First-principles data

- orthorhombic Co$_3$Pt$_2$Cu$_3$Al$_8$ (Pmm2, orthorhombic), biaxially strained by +2.4% in the (001) plane: DFT (LDA) density of states N(E) averaged over approximately E$_F$ ± 0.4 eV 0.418 states/eV per atom
- trigonal HgZnS$_2$ (P3m1, trigonal): DFT-HSE06 calculated E$_g$ 1.1 eV
- Cd3ZnTe2Se2 (Cmm2), +0.5% biaxial strain in the (010) plane: DFT-PBEsol reciprocal of the direction-averaged inverse hole effective mass 0.106 m_e
- Mn2YGe2C (P4/mmm, #123), +0.75% shear strain between [100] and [001]: DFT-PBE magnetization M 0.2 μB per atom
- sinoite (Si$_2$N$_2$O): DFT (LDA) (remark: doubtful: it includes the strain energy of another functional's geometry) formation energy -1.9 eV/atom; vs observed: formation enthalpy = -887.5 kJ/mol, or -1.84 eV/atom (sinoite, 298.15 K)
- L10 MnPd (P4/mmm), +5.4% shear strain between [100] and [001]: LAK magnetization M 0.0 μB per atom
- orthorhombic TaTiSi$_2$ (Pmmm, orthorhombic): DFT-r2SCAN density of states N(E) averaged over approximately E$_F$ ± 0.2 eV 0.490 states/eV per atom, mean magnitude of the group velocity on the Fermi surface 5.508 10⁵ m/s
- ZrN (P63/mmc), -1.5% biaxial strain in the (11-20) plane: PET-MAD-S 1.6 (machine-learned potential) (remark: without LO-TO splitting) maximum zone-center phonon frequency (no LO-TO splitting) 659 1/cm
- C, sheet, -1% biaxial strain in its plane: DFT-PBEsol work function φ 4.2 eV
- hexagonal PtNiSi (P6$_3$/mmc, hexagonal), at p = 2.5 GPa: DFT-PBE cell volume per atom 13 A^3/atom
- hexagonal TmCo3Ag2 (#191): PET-OMat-S (machine-learned potential) (remark: without LO-TO splitting) maximum zone-center phonon frequency (no LO-TO splitting) 261 1/cm
- orthorhombic CoNiSi$_2$ (Pmc2$_1$, orthorhombic), at p = 12 GPa: MACE-MPA-0 (machine-learned potential) cell volume per atom 11 A^3/atom
- CdHgSeTe (P3m1): PET-MAD-S 1.6 (machine-learned potential) (remark: without LO-TO splitting) maximum zone-center phonon frequency (no LO-TO splitting) 171 1/cm
- tetragonal InGa$_2$YN$_4$ (P$\bar{4}$2m, tetragonal): DFT-PBEsol (remark: without LO-TO splitting) maximum zone-center phonon frequency (no LO-TO splitting) 641 1/cm
- TaWMo2Se8 (Pmm2): GFN1-xTB (tight binding) cell volume per atom 19 A^3/atom
- monoclinic RuCoNi$_2$ (Cc, monoclinic): DFT (LDA) magnetization M 0.6 μB per atom
- monoclinic ZnGe$_3$O$_7$ (C2, monoclinic): DFT-r2SCAN m$_e$* 0.28 m_e
- trigonal Ga$_3$AlAs$_4$ (P3m1, trigonal), +1.2% [0001] uniaxial strain: DFT-r2SCAN cell volume per atom 23 A^3/atom
- bct In: PET-OMAD-S (machine-learned potential) (remark: doubtful) cell volume per atom 26 A^3/atom; vs observed: volume = 25.49 Å³/atom (diffraction)
- orthorhombic In$_2$AlAs$_3$ (C222, orthorhombic): DFT-PBEsol formation energy -0.3 eV/atom
- LaYTe$_6$, two-dimensional (2D) nanosheet, strained +1.5% along both in-plane axes: DFT-PBE work function φ 5.0 eV
- Ge2SSe3 (C2), -0.8% uniaxial strain along [001]: HSE06@PBE calculated minimum direct band gap 2.693 eV
- monoclinic TaNbAsP (Pc, monoclinic): DFT-PBE formation energy -0.8 eV/atom
- stishovite (SiO$_2$) (P4$_2$/mnm, tetragonal): non-SCC DFTB (tight binding) relative energy vs. the I$\bar{4}$m2 polymorph 154.4 meV per atom